According to HSE06+D3, BaMgZnBi2 (P3m1) has a calculated band gap of 0.19 eV. In the lab, PbHfO3 (perovskite, Pbam) shows a band gap of 3.4 eV (optical measurement). According to HSE, PbHfO3 (R3c) has a calculated band gap of 4.08 eV. At the r²SCAN level, KCl7 (P21/m) shows a calculated band gap of 2.55 eV. At the HSE level, SiBr3 (C2/m) shows a calculated band gap of 5.15 eV.